compound & symmetry & case & observed & functional & remark & result \\
\hline
lead pyrovanadate & Fd-3m, No. 227 & - & - & PET-MAD-S 1.6 (machine-learned potential) & without LO-TO splitting & highest phonon wavenumber at q = 0 (without LO–TO splitting) 650 cm-1 \\
SrCr₂B₂O₇ & C2, No. 5 & - & - & DFT (r2SCAN) & - & magnetization M 0.0 Bohr magnetons per atom \\
SnSi11 & C222 & +0.8% biaxial strain in the (001) plane & - & DFT (PBEsol) & - & calculated VBM–CBM gap 0.0 eV \\
BiMnSe3 & C2/m & - & - & hybrid DFT (HSE06) & - & largest on-site spin moment 3.695 μB \\
Ga₃AsSb₂ & P3m1, No. 156 & +3.6% uniaxial strain along [1-100] & - & DFT (PBEsol) & - & mean atomic volume 27 Å^3/atom \\
TiNiAl₂ & Pmc2₁, No. 26 & - & - & PET-OMat-S (machine-learned potential) & - & enthalpy of formation -0.3 eV/atom \\
dirhodium phosphide & Fm-3m, No. 225 & - & - & MS2 & - & average DOS within approximately ±0.2 eV of the Fermi level 0.304 states/eV per atom; mean carrier speed at the Fermi energy 9.016 10⁵ m/s \\
ordered MoSe₁.₇₅Te₀.₂₅ & Pm, No. 6 & +1.5% biaxial strain in the (001) plane & - & r2SCAN+rVV10 & - & m_h* (harmonic average over directions) 0.828 m_e \\
CaAgP & P-62m & +0.5% uniaxial strain along [0001] & - & DFT (PBE) & - & E_strain 0.122 meV/atom; uniaxial normal stress (compression negative) 0.508 GPa \\
Bi₂FeAlO₆ & Fm-3m, No. 225 & - & - & PET-OMat-S (machine-learned potential) & without LO-TO splitting & highest phonon wavenumber at q = 0 (without LO–TO splitting) 768 cm-1 \\
WPtTe4 & - & sheet & - & revPBE & - & average DOS within approximately ±0.2 eV of the Fermi level 0.801 states/eV per atom \\
ordered Sn₀.₂₅Ge₀.₂₅Si₀.₅O₂ & Cmm2, No. 35 & - & - & rSCAN & - & electron effective mass m* 0.33 m_e \\
Ge₃Si₃C & Cm, No. 8 & - & - & DFT (PBEsol) & - & minimum first-shell coordination distance d_min of Si 1.919 Å; d_max from Si to its first coordination shell 2.428 Å \\
PbTe & Fm-3m & at 4 GPa & PbTe (Fm-3m) at ambient pressure: shear modulus 23.1 GPa, Young's modulus 58 GPa, C11 107.95 GPa (single crystal, 303.2 K), Poisson's ratio 0.28 (300 K, ultrasonic pulse-echo); PbTe (altaite, Fm-3m) at ambient pressure: C44 13 GPa (298 K); PbTe (Fm-3m) at ambient pressure: C12 7 GPa (single crystal, 300 K) & GFN1-xTB (tight binding) & - & shear modulus (VRH average) 51.44 GPa; VRH Young's modulus 133.9 GPa; stiffness matrix element C11 364.1 GPa; stiffness matrix element C12 -12.93 GPa; stiffness matrix element C44 12.51 GPa; ν (Hill average) 0.302 \\
ordered Sc₀.₄In₀.₂Ga₀.₄N & R-3m, No. 166 & - & - & PET-MAD-S 1.6 (machine-learned potential) & - & softest optical mode frequency at q = 0 (negative if unstable) 87.35 cm-1 \\
lanthanum oxychloride & P4/nmm, No. 129 & - & density 5.41 g/cm³ (PbFCl type, X-ray density from lattice constants, X-ray diffraction), a = 4.119, c = 6.883 Å (PbFCl type) & DFT (PBEsol) & - & mass per unit volume 5.578 g cm⁻³; mean NN distance 2.612 Å; unit-cell edge length a 4.071 Å; c 6.839 Å; mean distance between the lanthanum site and the 4 closest atoms 2.366 Å \\